DFT results

GaYK$_{2}$I$_{6}$ [R3] | r2SCAN+rVV10 | calculated least direct gap: 2.91 eV | calculated band gap with spin-orbit coupling: 2.75 eV
KC$_{2}$O$_{2}$N$_{5}$ [P$\bar{1}$] | HSE | calculated least direct gap: 3.50 eV | calculated band gap with spin-orbit coupling: 3.43 eV
MnBi$_{4}$Te$_{7}$ [C2/m] | r2SCAN+rVV10 | calculated least direct gap: 0.91 eV | calculated band gap with spin-orbit coupling: 0.08 eV
h-BN [P6$_{3}$/mmc] | HSE | calculated least direct gap: 4.90 eV | calculated band gap with spin-orbit coupling: 4.86 eV [lab value: band gap = 5.9 eV (h-BN, approximate); BN (hexagonal (h-BN), P63/mmc): smallest direct gap = 6.45 eV (film, doped, 300 K, photocurrent excitation spectroscopy)]
BiSrRaI [R3m] | HSE | calculated least direct gap: 1.50 eV | calculated band gap with spin-orbit coupling: 0.99 eV | calculated least direct gap with spin-orbit coupling: 0.99 eV
NbFr$_{3}$F$_{7}$ [Cm] | HSE | calculated least direct gap: 2.18 eV
Y5AgS8 [I-4] | HSE | calculated least direct gap: 2.92 eV | calculated band gap with spin-orbit coupling: 2.55 eV
Na2Zn2Si2O7 [Ama2] | HSE | calculated least direct gap: 5.60 eV | calculated band gap with spin-orbit coupling: 5.31 eV
TaYON$_{2}$ [P1] | HSE | calculated least direct gap: 2.94 eV | calculated band gap with spin-orbit coupling: 2.86 eV | calculated least direct gap with spin-orbit coupling: 2.90 eV [lab value: TaYON2 (alloy, Pnma): band gap = 2.1 eV (diffuse reflectance)]
V$_{3}$O$_{2}$F$_{5}$ [Immm] | HSE | calculated least direct gap: 2.52 eV
Sr2HfRuO6 [I4/m] | HSE | calculated least direct gap: 0.93 eV
SnRb$_{2}$Se$_{2}$S [P$\bar{1}$] | HSE | calculated least direct gap: 3.01 eV | calculated band gap with spin-orbit coupling: 2.87 eV | calculated least direct gap with spin-orbit coupling: 2.94 eV
WNiO$_{4}$ [P2$_{1}$/c] | HSE | calculated least direct gap: 1.85 eV | calculated band gap with spin-orbit coupling: 1.80 eV [lab value: WNiO4 (P2/c): smallest direct gap = 3.0 eV (nanostructure, UV-Vis-NIR absorbance); WNiO4 (monoclinic wolframite, P2/c): band gap = 3.0 eV (powder, 300 K, optical absorption)]
La2AgScTe5 [Cmc21] | HSE | calculated least direct gap: 0.67 eV | calculated band gap with spin-orbit coupling: 0.55 eV | calculated least direct gap with spin-orbit coupling: 0.55 eV
Rb2FeCrF6 [I4/mmm] | r2SCAN+U | calculated least direct gap: 2.41 eV
C$_{24}$H$_{37}$AuCl$_{4}$O$_{10}$ [P$\bar{1}$] | r2SCAN+rVV10 | calculated least direct gap: 0.49 eV | calculated band gap with spin-orbit coupling: 0.46 eV
C$_{12}$H$_{23}$NO$_{6}$ [P1] | r2SCAN+rVV10 | calculated least direct gap: 5.00 eV
Mn$_{2}$Na$_{2}$Cl$_{3}$F$_{3}$ [R32] | HSE | calculated least direct gap: 5.22 eV
HfSe$_{2}$O$_{6}$ [R3] | HSE | calculated least direct gap: 5.74 eV | calculated band gap with spin-orbit coupling: 5.14 eV | calculated least direct gap with spin-orbit coupling: 5.62 eV
PuBrF [P4/nmm] | HSE | calculated least direct gap: 0.55 eV
La3PdO6 [R-3] | HSE | calculated least direct gap: 2.71 eV
Sn$_{2}$Pt$_{2}$ZrHf [Pm] | HSE | calculated least direct gap: 1.25 eV | calculated band gap with spin-orbit coupling: 1.14 eV | calculated least direct gap with spin-orbit coupling: 1.15 eV
CuNa$_{2}$Cl$_{4}$ [C2/m] | r2SCAN+U | calculated least direct gap: 1.77 eV
Cu$_{4}$BaTe$_{3}$ [Cmcm] | HSE | calculated least direct gap: 0.73 eV | calculated band gap with spin-orbit coupling: 0.39 eV | calculated least direct gap with spin-orbit coupling: 0.61 eV
CuAg$_{2}$P$_{4}$O$_{12}$ [C2/c] | r2SCAN+U | calculated least direct gap: 1.46 eV
TcNa$_{2}$I$_{6}$ [R$\bar{3}$] | HSE | calculated least direct gap: 1.86 eV
LiYI3 [P21/m] | r2SCAN+rVV10 | calculated least direct gap: 0.58 eV | calculated band gap with spin-orbit coupling: 0.54 eV
ZnBiO$_{2}$Cl [P2$_{1}$/m] | HSE | calculated least direct gap: 5.08 eV | calculated band gap with spin-orbit coupling: 4.29 eV | calculated least direct gap with spin-orbit coupling: 4.63 eV
TbPmRb$_{2}$O$_{4}$ [P2/m] | HSE (remark: 4f levels left out) | calculated least direct gap: 4.93 eV
VTa$_{9}$O$_{25}$ [I$\bar{4}$] | HSE | calculated least direct gap: 4.18 eV | calculated band gap with spin-orbit coupling: 4.06 eV | calculated least direct gap with spin-orbit coupling: 4.17 eV
MgSeO$_{3}$ [Pnma] | HSE | calculated least direct gap: 5.93 eV | calculated band gap with spin-orbit coupling: 5.60 eV
LaAg$_{3}$(CN)$_{6}$·3H$_{2}$O [P6$_{3}$/mcm] | HSE | calculated least direct gap: 3.24 eV | calculated band gap with spin-orbit coupling: 3.20 eV